First-principles data

[PBEsol] tetragonal Eu2Rh2Al8SiGe3 [I4mm]: density = 5.590 g/cm³, mean distance to the nearest neighbour = 2.560 Å, lattice constant a = 5.899 Å, lattice constant c = 16.59 Å, mean distance from Si to its 5 nearest neighbours = 2.543 Å, mean distance from Ge to its 5 nearest neighbours = 2.577 Å
[HSE06] In5AlAsP5 [R3]: density = 4.577 g/cm³, mean distance to the nearest neighbour = 2.480 Å, lattice constant a = 7.157 Å, lattice constant c = 20.39 Å, mean distance from As to its 4 nearest neighbours = 2.580 Å, mean distance from P to its 4 nearest neighbours = 2.529 Å
[r2SCAN] tetragonal CrCoNi2S4 [P-42m] (remark: doubtful): density = 4.251 g/cm³, mean distance to the nearest neighbour = 2.187 Å, mean distance from Ni to its 4 nearest neighbours = 2.217 Å, mean distance from Co to its 4 nearest neighbours = 2.226 Å
[HSE06] cubic K2NaGaH6 [Fm-3m]: density = 2.206 g/cm³, mean distance to the nearest neighbour = 2.051 Å, lattice constant a = 8.107 Å, mean distance from K to its 6 nearest neighbours = 2.877 Å, mean distance from Na to its 6 nearest neighbours = 2.270 Å
[r2SCAN] tetragonal RhPt2Ni5 [I4/mmm]: density = 13.19 g/cm³, mean distance to the nearest neighbour = 2.581 Å, lattice constant a = 5.260 Å, lattice constant c = 7.157 Å, mean distance from Ni to its 12 nearest neighbours = 2.597 Å
[PBEsol] tetragonal Zr4Co3NiGe4 [I-42m]: density = 8.066 g/cm³, mean distance to the nearest neighbour = 2.513 Å, lattice constant a = 5.352 Å, lattice constant c = 12.81 Å, mean distance from Co to its 12 nearest neighbours = 2.629 Å, mean distance from Ni to its 12 nearest neighbours = 2.634 Å
[PBEsol] tetragonal Hf3Sc3Mn2Ru4 [I4/mmm]: density = 10.22 g/cm³, mean distance to the nearest neighbour = 2.739 Å, lattice constant a = 4.491 Å, lattice constant c = 19.09 Å, mean distance from Sc to its 14 nearest neighbours = 2.934 Å, mean distance from Hf to its 14 nearest neighbours = 2.934 Å
[PBEsol] monoclinic In2AlGaS4 [C2]: density = 4.078 g/cm³, mean distance to the nearest neighbour = 2.446 Å, lattice constant a = 9.811 Å, lattice constant b = 7.964 Å, lattice constant c = 5.947 Å, β of the conventional cell = 127.2 °
[rev-vdW-DF2] monoclinic Bi4As4Se8Te3S [Pm]: density = 6.676 g/cm³, mean distance to the nearest neighbour = 2.738 Å, lattice constant a = 7.060 Å, lattice constant b = 4.040 Å, lattice constant c = 19.19 Å, β of the conventional cell = 97.48 °
[rVV10] orthorhombic zinc monosulfide [C222]: density = 4.376 g/cm³, mean distance to the nearest neighbour = 2.406 Å, mean distance from Zn to its 2 nearest neighbours = 2.406 Å [experiment: ZnS (phase not stated): density = 4.087 g/cm³ (298 K)]
[r2SCAN] Cu2Au6In [Immm]: density = 15.73 g/cm³, mean distance to the nearest neighbour = 2.753 Å, lattice constant a = 3.672 Å, lattice constant b = 8.948 Å, mean distance from Cu to its 12 nearest neighbours = 2.840 Å, mean distance from Au to its 12 nearest neighbours = 2.892 Å
[r2SCAN] orthorhombic MgNi6As2P2 [Amm2]: density = 7.103 g/cm³, mean distance to the nearest neighbour = 2.310 Å, lattice constant a = 3.484 Å, lattice constant b = 6.680 Å, lattice constant c = 11.82 Å, mean distance from As to its 6 nearest neighbours = 2.402 Å
[r2SCAN] monoclinic Mg2Cd4S2TeSe3 [C2]: density = 5.743 g/cm³, mean distance to the nearest neighbour = 2.708 Å, lattice constant a = 6.879 Å, lattice constant b = 12.02 Å, lattice constant c = 6.876 Å, β of the conventional cell = 109.4 °
[r2SCAN] hexagonal MgYAg [P-62m]: density = 5.221 g/cm³, mean distance to the nearest neighbour = 2.930 Å, lattice constant a = 7.759 Å, lattice constant c = 4.046 Å, mean distance from Y to its 11 nearest neighbours = 3.276 Å [experiment: a = 7.661, c = 4.138 Å]
[r2SCAN] monoclinic FeCo4NiPd2 [Cm]: density = 9.638 g/cm³, mean distance to the nearest neighbour = 2.489 Å, lattice constant a = 8.893 Å, lattice constant b = 5.197 Å, lattice constant c = 8.875 Å, β of the conventional cell = 108.9 °
[PBEsol] orthorhombic Ni10Au2InCo3 [Pmmm]: density = 11.13 g/cm³, mean distance to the nearest neighbour = 2.493 Å, lattice constant a = 5.136 Å, lattice constant b = 5.221 Å, lattice constant c = 7.078 Å, mean distance from In to its 12 nearest neighbours = 2.622 Å
[r2SCAN] CdMg2Zn2O5 [C2]: density = 4.894 g/cm³, mean distance to the nearest neighbour = 1.990 Å, lattice constant a = 10.38 Å, lattice constant b = 4.672 Å, lattice constant c = 7.348 Å, β of the conventional cell = 134.9 °
[r2SCAN] orthorhombic MgCd3S3Se [Pmmm]: density = 5.454 g/cm³, mean distance to the nearest neighbour = 2.705 Å, lattice constant a = 3.866 Å, lattice constant b = 5.467 Å, lattice constant c = 7.732 Å, mean distance from Cd to its 6 nearest neighbours = 2.743 Å
[PBEsol] Y4ScAlO9 [P21/c]: density = 4.547 g/cm³, mean distance to the nearest neighbour = 2.000 Å, lattice constant a = 7.270 Å, lattice constant b = 10.60 Å, lattice constant c = 11.39 Å, β of the conventional cell = 107.8 °
[r2SCAN] tetragonal Ba2Sn2S5O [I4/mmm]: density = 4.850 g/cm³, mean distance to the nearest neighbour = 2.566 Å, lattice constant a = 7.204 Å, lattice constant c = 9.082 Å, mean distance from O to its 2 nearest neighbours = 2.029 Å, mean distance from S to its 2 nearest neighbours = 2.549 Å
[r2SCAN] monoclinic KV2Br3Cl3 [Cm]: density = 3.127 g/cm³, mean distance to the nearest neighbour = 2.552 Å, lattice constant a = 6.480 Å, lattice constant b = 11.32 Å, lattice constant c = 7.050 Å, β of the conventional cell = 90.24 °
[r2SCAN] Ni5Pt3Si4 [I-42m]: density = 10.21 g/cm³, mean distance to the nearest neighbour = 2.324 Å, lattice constant a = 5.378 Å, lattice constant c = 11.14 Å, mean distance from Pt to its 10 nearest neighbours = 2.586 Å, mean distance from Ni to its 10 nearest neighbours = 2.571 Å
[r2SCAN] trigonal Ti12Al6C5N [P-31m]: density = 4.078 g/cm³, mean distance to the nearest neighbour = 2.289 Å, lattice constant a = 5.280 Å, lattice constant c = 13.66 Å, mean distance from N to its 6 nearest neighbours = 2.088 Å, mean distance from C to its 6 nearest neighbours = 2.103 Å
[HSE06+D3] monoclinic Te3SeO8 [Pm]: density = 5.305 g/cm³, mean distance to the nearest neighbour = 1.798 Å, lattice constant b = 5.248 Å, lattice constant c = 8.128 Å, β of the conventional cell = 90.75 °, mean distance from Te to its 3 nearest neighbours = 1.897 Å
[r2SCAN] monoclinic Cd2Ge2PSb3 [C2]: density = 5.476 g/cm³, mean distance to the nearest neighbour = 2.528 Å, lattice constant a = 13.32 Å, lattice constant b = 6.288 Å, lattice constant c = 6.193 Å, β of the conventional cell = 116.4 °
[r2SCAN] hexagonal Hf3O [P6_322]: density = 13.48 g/cm³, mean distance to the nearest neighbour = 2.238 Å, lattice constant a = 5.555 Å, lattice constant c = 5.083 Å, mean distance from Hf to its 2 nearest neighbours = 2.238 Å
[r2SCAN] tetragonal Y4Mn3Re3Ni2Si8 [I-42m]: density = 7.223 g/cm³, mean distance to the nearest neighbour = 2.532 Å, lattice constant a = 5.623 Å, lattice constant c = 20.66 Å, mean distance from Mn to its 4 nearest neighbours = 2.426 Å, mean distance from Re to its 4 nearest neighbours = 2.410 Å
[HSE06] cubic Ca4H3F5 [P-43m]: density = 2.635 g/cm³, mean distance to the nearest neighbour = 2.364 Å, lattice constant a = 5.460 Å, mean distance from F to its 4 nearest neighbours = 2.364 Å, mean distance from H to its 4 nearest neighbours = 2.365 Å
[r2SCAN] Ta3NbAu8 [Immm]: density = 17.86 g/cm³, mean distance to the nearest neighbour = 2.702 Å, lattice constant a = 4.650 Å, lattice constant b = 8.057 Å, lattice constant c = 10.98 Å, mean distance from Nb to its 14 nearest neighbours = 2.977 Å
[r2SCAN] tetragonal CuAg4Al4 [I4/mmm]: density = 7.076 g/cm³, mean distance to the nearest neighbour = 2.799 Å, lattice constant a = 8.482 Å, lattice constant c = 3.934 Å, mean distance from Cu to its 12 nearest neighbours = 2.805 Å, mean distance from Ag to its 12 nearest neighbours = 2.810 Å
[PBEsol] triclinic InAl5P2BiAs3 [P1]: density = 4.278 g/cm³, mean distance to the nearest neighbour = 2.448 Å, lattice constant a = 8.177 Å, lattice constant b = 9.129 Å, lattice constant c = 9.139 Å, mean distance from Bi to its 4 nearest neighbours = 2.680 Å
[PBEsol] BaSr3O8 [Pmm2]: density = 4.056 g/cm³, mean distance to the nearest neighbour = 1.829 Å, lattice constant a = 4.966 Å, lattice constant b = 5.340 Å, lattice constant c = 8.155 Å, mean distance from Sr to its 8 nearest neighbours = 2.559 Å